{"compound": "InO₃Sb", "space_group": "No. 160", "method": "mBJ", "hole conductivity effective mass (directional harmonic mean) [m0]": 2.411}
{"compound": "KMg₄P₃", "space_group": "No. 123", "method": "PET-MAD-S 1.6+D3(BJ) (machine-learned potential)", "atomic volume [A^3/atom]": 23.0}
{"compound": "CdSeTeZn", "space_group": "No. 156", "method": "r2SCAN", "atomic volume [A^3/atom]": 28.7}
{"compound": "SrAcInO4", "space_group": "I4mm", "method": "r2SCAN", "mean high-frequency relative permittivity": 4.040, "static refractive index n(0) averaged over directions": 2.010, "signed birefringence (n_ε − n_ω)": 0.035}
{"compound": "C₃Si₂Ta", "space_group": "No. 186", "method": "MS-PBEl", "ΔH_f [eV per atom]": 0.02}
{"compound": "NaO₂Tb", "space_group": "No. 141", "system": "-1% isotropic strain within the (001) plane", "method": "PBEsol", "remark": "without LO-TO splitting", "maximum zone-center phonon frequency (no LO-TO splitting) [cm⁻¹]": 390}
{"compound": "Ga5N2As3", "space_group": "R3m", "system": "at 12 GPa", "method": "r2SCAN", "volume change [%]": -9.908}
{"compound": "AsAu", "space_group": "No. 164", "method": "rev-vdW-DF2", "remark": "doubtful: it includes the strain energy of another functional's geometry", "ΔH_f [eV per atom]": 0.09}
{"compound": "BaNbO₈P₂", "space_group": "No. 12", "method": "r2SCAN", "atomic volume [A^3/atom]": 14.6}
{"compound": "NaLiMgCl4", "space_group": "P2/m", "method": "SCAN+rVV10", "ΔH_f [eV per atom]": -2.18}
{"compound": "AlGaN₅Sc₃", "space_group": "No. 160", "system": "[0001] axis strained uniaxially by -3%", "method": "PBEsol", "atomic volume [A^3/atom]": 12.7}
{"compound": "tungstenite (S₂W)", "space_group": "No. 194", "system": "[1-100] axis strained uniaxially by +2%", "method": "MACE-MPA-0+D3(BJ) (machine-learned potential)", "atomic volume [A^3/atom]": 18.1, "experiment": "unstrained S2W (P63/mmc): volume = 17.68 Å³/atom (diffraction)"}
{"compound": "Hf₂S", "space_group": "No. 194", "system": "[11-20] axis strained uniaxially by +2.4%", "method": "r2SCAN", "unit-cell parameter c [Å]": 11.68, "density [g/cm^3]": 11.00, "avg. NN distance r_NN [Å]": 2.621, "minimum first-shell coordination distance d_min of Hf [Å]": 2.621, "maximum distance from Hf to its first-shell neighbors [Å]": 2.637, "average lateral strain [%]": -0.663, "experiment": "unstrained Hf2S (P63/mmc): density = 11 g/cm³ (x-ray); unstrained Hf2S (anti-2Ha-NbS2 type, P63/mmc): a = 3.37, c = 11.79 Å"}
{"compound": "AgIn2PSe2", "space_group": "I-4m2", "system": "+1% biaxial strain in the (001) plane, other dimensions held", "method": "r2SCAN", "E_strained − E_unstrained [meV atom⁻¹]": 2.002, "average in-plane stress (tensile positive) [GPa]": 1.150}
{"compound": "La₃O₇Ta", "space_group": "No. 20", "method": "HSE06", "atomic volume [A^3/atom]": 15.2}
{"compound": "InLi₃Mn₄Sn₄", "space_group": "No. 107", "method": "HSE12s", "total magnetic moment per atom [μ_B/atom]": 1.44}
{"compound": "AgAlTe₂", "space_group": "No. 156", "method": "HSE03", "calculated E_g (direct) [eV]": 1.004, "hole conductivity effective mass (directional harmonic mean) [m0]": 0.344, "experiment": "AgAlTe2 (chalcopyrite, I-42d): band gap = 2.35 eV"}
{"compound": "Al₃As₂InP₂", "space_group": "No. 8", "method": "MACE-MPA-0 (machine-learned potential)", "atomic volume [A^3/atom]": 23.3}
{"compound": "CaO", "space_group": "No. 194", "method": "r2SCAN", "density [g/cm^3]": 3.388, "avg. NN distance r_NN [Å]": 2.398, "cell length a [Å]": 3.307, "unit-cell parameter c [Å]": 5.803, "mean Ca-site bond distance (CN = 6) [Å]": 2.398, "experiment": "CaO (lime, cubic, Fm-3m): density = 3.4 g/cm³"}
{"compound": "BaCu2O2", "space_group": "I41/amd", "method": "r2SCAN+D4", "remark": "without LO-TO splitting", "maximum zone-center phonon frequency (no LO-TO splitting) [cm⁻¹]": 614}
{"compound": "LiVF6", "space_group": "Fm-3m", "method": "DD-PBE0", "calculated band gap [eV]": 8.01}
{"compound": "AlSeZr", "space_group": "No. 129", "method": "WC", "density of states within about 0.2 eV of the Fermi energy [states/eV per atom]": 0.484}
{"compound": "Ag₂CsRbSe₂", "space_group": "No. 99", "method": "r2SCAN", "frequency of the lowest Γ-point optical mode (negative values denote imaginary frequencies) [cm⁻¹]": 30.47}
{"compound": "Al₃Co₂Cu", "space_group": "No. 65", "method": "HSE06", "density of states within about 0.2 eV of the Fermi energy [states/eV per atom]": 0.420}